DFT results

* AlGaP2S8 (space group C2): MACE-MPA-0+D3(BJ) (machine-learned potential) formation energy per atom -0.55 eV/atom
* NaLiCu2Se2 (space group P4mm): PBEsol formation energy per atom -0.62 eV/atom
* CsAuC2N2 (space group R-3): MACE-MPA-0 (machine-learned potential) formation energy per atom -0.18 eV/atom
* NaInFe4O8 (space group F-43m): rSCAN (remark: not the ground state; doubtful: it includes the strain energy of another functional's geometry) formation energy per atom -1.65 eV/atom
* TiTaRu2 (space group Fm-3m): r2SCAN formation energy per atom -0.60 eV/atom
* Ga2AlPAs2 (space group I-4m2): PBE formation energy per atom -0.41 eV/atom
* SnGe2WO8 (space group Cmm2): PBEsol formation energy per atom -1.75 eV/atom
* HgCu2 (space group P-3m1): LDA (remark: doubtful: it includes the strain energy of another functional's geometry) formation energy per atom 0.27 eV/atom
* WPtS2Te2 (space group P-6m2): PBE+D3(BJ) formation energy per atom 0.03 eV/atom
* Mo2N (space group R-3m): PBE formation energy per atom -0.26 eV/atom [lab value: Mo2N (I41/amd): formation enthalpy = -69.61 kJ/mol (powder, 298 K, combustion calorimetry)]
* SrHg2SnO5 (space group P3m1): revPBE+D3(BJ) (remark: doubtful: it includes the strain energy of another functional's geometry) formation energy per atom -0.91 eV/atom
* TiV3O6 (space group R3): r2SCAN (remark: doubtful: it includes the strain energy of another functional's geometry) formation energy per atom -2.80 eV/atom
* cubic HfO2 (space group Fm-3m): LDA (remark: doubtful: it includes the strain energy of another functional's geometry) formation energy per atom -3.93 eV/atom [lab value: HfO2 (phase not stated): formation enthalpy = -1140 kJ/mol (298 K)]
* MgSiN2 (space group Ima2): PET-OMat-S (machine-learned potential) formation energy per atom -0.90 eV/atom
* Pt2PdNiGe4 (space group Pm): PBE (remark: doubtful: it includes the strain energy of another functional's geometry) formation energy per atom -0.40 eV/atom
* ZrN (space group P6_3/mmc): PBEsol formation energy per atom -1.93 eV/atom [lab value: ZrN (Fm-3m): formation enthalpy = -87 kcal/mol (298 K)]
* Al2NP (space group P3m1): PET-OMat-S (machine-learned potential) (remark: doubtful: it includes the strain energy of another functional's geometry) formation energy per atom -0.49 eV/atom
* PbSiCSn (space group P3m1): r2SCAN (remark: doubtful: it includes the strain energy of another functional's geometry) formation energy per atom 0.49 eV/atom
* Pb2ZrTiO6 (space group P4/mmm): PBE (remark: doubtful: it includes the strain energy of another functional's geometry) formation energy per atom -2.33 eV/atom
* MnFe3 (space group P-6m2): r2SCAN formation energy per atom 0.59 eV/atom
* VPtS4 (space group P-3m1): LDA (remark: doubtful: it includes the strain energy of another functional's geometry) formation energy per atom -0.71 eV/atom
* Ti2Nb3N5 (space group P-6m2): r²SCAN+rVV10 (remark: doubtful: it includes the strain energy of another functional's geometry) formation energy per atom -1.44 eV/atom
* ordered Ca0.5Ba0.5H2 (space group P-6m2): PET-MAD-S 1.6 (machine-learned potential) formation energy per atom -0.51 eV/atom
* In3Al3P4As2 (space group Cm): PBE+D3(BJ) (remark: doubtful: it includes the strain energy of another functional's geometry) formation energy per atom -0.34 eV/atom
* In2GaAlO6 (space group R3): PBEsol (remark: doubtful: it includes the strain energy of another functional's geometry) formation energy per atom -2.07 eV/atom
* Ru5NiGe3Si3 (space group Imm2): LDA (remark: doubtful: it includes the strain energy of another functional's geometry) formation energy per atom -0.35 eV/atom
* AuZn3 (space group R-3m): PET-OMAD-S (machine-learned potential) formation energy per atom -0.07 eV/atom [lab value: AuZn3 (Pm-3n): formation enthalpy = -93.8 kJ/mol (298 K)]
* Hf2InS3 (space group P-3m1): PBEsol (remark: doubtful: it includes the strain energy of another functional's geometry) formation energy per atom -1.23 eV/atom
* ordered InP0.5Sb0.5 (space group P-4m2), P-4m2-ordered, unlike-pair fraction 33%: PBE formation energy per atom -0.13 eV/atom
* hP6-WB2: PBEsol formation energy per atom -0.39 eV/atom
* PbSiGe2 (space group Cm), P1 order with 50% unlike pairs: PBE formation energy per atom 0.24 eV/atom
* PbPtCl6 (space group R-3m): SevenNet-l3i5 (machine-learned potential) (remark: doubtful: it relaxed to a cell whose proportions differ from the given one's by over 8%) formation energy per atom -0.73 eV/atom